Calculated properties

When Sn3Si5 (space group #25) is calculated with DFT-PBE, the average volume per atom is 25.8 A^3/atom.

We ran PET-OMAD-S (machine-learned potential) on Ge2SiN4 (space group #9) (biaxially strained by +0.75% in the (001) plane) and found that its strain energy per atom is 1.663 meV per atom and its mean in-plane stress σ∥ (positive = tensile) is 3.236 GPa.

When a nanosheet of GeBi2STe3 (+4.5% in-plane uniaxial strain perpendicular to the shortest lattice vector) is calculated with DFT-PBE (remark: doubtful), the CBM depth below vacuum is 5.19 eV.

We ran DFT (LDA) on Mo2Se3Te (space group #44) (biaxially strained by +3% in the (010) plane) (remark: doubtful: the gap is so narrow that the bands may be inverted) and found that its hole effective mass (harmonic mean over directions) is 0.858 m_0.

When KTaO3 (space group Pm-3m) is calculated with GW (G₀W₀@PBE), the calculated band gap is 3.32 eV. When KTaO3 (Pm-3m) is measured, the band gap is 3.5 eV (n-type).

We ran DFT-PBEsol on CuAgCr2Ti2S8 (space group #44) (under uniaxial strain of +2% in the [100] direction) and found that its average volume per atom is 17.7 A^3/atom.

We ran PBE+D3 on GeSSe (space group #156) (biaxially strained by -0.8% in the (0001) plane) (remark: without LO-TO splitting) and found that its highest Γ-point phonon frequency is 348 cm-1.

When In4AlP5 (space group #44) (biaxially strained by -1.6% in the (100) plane) is calculated with DFT-PBE, the effective mass of electrons is 0.08 m_0.

When HfTiO4 (space group #4) (biaxially strained by -1.6% in the (001) plane) is calculated with DFT-PBEsol, the lattice parameter along the a axis is 4.866 angstrom, the b-axis lattice constant is 4.953 angstrom, the cell length c is 5.173 angstrom, the D_calc is 7.825 g/cc, the average nearest-neighbour interatomic distance is 1.970 angstrom and the smallest first-neighbour distance of hafnium is 2.010 angstrom. When unstrained HfTiO4 (Pbcn) is measured, the density is 7.21 g/cm³.

When orthorhombic MnAl6 (biaxially strained by +1.5% in the (001) plane) is calculated with DFT-PBE, the calculated band gap is 0.00 eV. As measured, unstrained MnAl6 (Cmcm) has a band gap of 0 eV (metallic, no gap).

When Sn2Ge3Si3 (space group #156) (pressure: 2 GPa) is calculated with DFT-PBEsol, the average volume per atom is 23.7 A^3/atom.

When Eu6Pd6Si17 (space group #121) is calculated with PBE+U, the magnetic moment is 0.48 μB per atom.

When zinc-blende BAs ([001]–[110] shear strain: +3.38%) is calculated with DFT-PBEsol, the calculated min. direct gap is 2.791 eV. Experiment gives unstrained BAs (zinc blende, F-43m) a smallest direct gap of 4.12 eV (300 K, spectroscopic ellipsometry).

We ran DFT (r2SCAN) on Ca2BiTaO6 (space group Pmm2) (remark: without LO-TO splitting) and found that its highest Γ-point phonon frequency is 808 cm-1.

We ran DFT-PBE on InGaTe2 (space group #140) (under uniaxial strain of +1.6% in the [001] direction) and found that its average volume per atom is 31.2 A^3/atom.

We ran PET-OMat-S (machine-learned potential) on AuCuV2Se4 (space group #187) and found that its Hill-averaged shear modulus GH is 25.31 GPa, its isotropic Young's modulus in the Voigt–Reuss–Hill (VRH) scheme is 67.41 GPa, its elastic modulus C11 is 82.79 GPa, its elastic modulus C12 is 20.24 GPa, its elastic modulus C13 is 63.76 GPa and its elastic modulus C33 is 283.5 GPa.

We ran SevenNet-l3i5 (machine-learned potential) on MgZnGa4O8 (space group #216) and found that its isotropic aggregate VP is 6.884 km/s, its vt (polycrystal) is 3.599 km/s and its Debye temperature (elastic) is 542.4 K.

We ran DFT (LDA) on Fe2OSe (space group #166) (remark: not the ground state) and found that its average volume per atom is 12.1 A^3/atom.

We ran GFN1-xTB (tight binding) on Ge (space group #63) and found that its Hill-averaged shear modulus GH is 25.87 GPa, its isotropic Young's modulus in the Voigt–Reuss–Hill (VRH) scheme is 68.01 GPa and its energy relative to the diamond cubic phase is 66.69 meV per atom. When Ge (Fd-3m) is measured, the shear modulus is 54.8 GPa and the Young's modulus is 128 GPa.

When cubic perovskite SrTiO3 is calculated with GW (G₀W₀@PBE), the calculated band gap is 3.39 eV. In experiments on it, the band gap is 3.2 eV (298 K).

When 1T-SnSe2 (under uniaxial strain of -1% in the [1-100] direction) is calculated with rev-vdW-DF2, the calculated band gap is 0.18 eV. When unstrained SnSe2 (trigonal, P-3m1) is measured, the band gap is 0.97 eV.

We ran DFT (LDA) on Co3NiSi8 (space group #166) (biaxially strained by -3% in the (0001) plane) and found that its electronic DOS in a window of about ±0.4 eV centered on the Fermi energy is 0.251 states/eV per atom, its strain energy per atom is 26.43 meV per atom and its mean in-plane stress σ∥ (positive = tensile) is -11.69 GPa.

When Cd2TiGeO6 (space group #146) (biaxially strained by -1% in the (0001) plane) is calculated with DFT-PBE, the ε⊥ (normal to the (0001) plane) is 0.913 %.

When In8TeS3Se4 (space group P3m1) (+2% uniaxial strain along [1-100]) is calculated with PBE+D3(BJ) (remark: doubtful: the gap is so narrow that the bands may be crossed or inverted), the calculated band gap is 0.06 eV.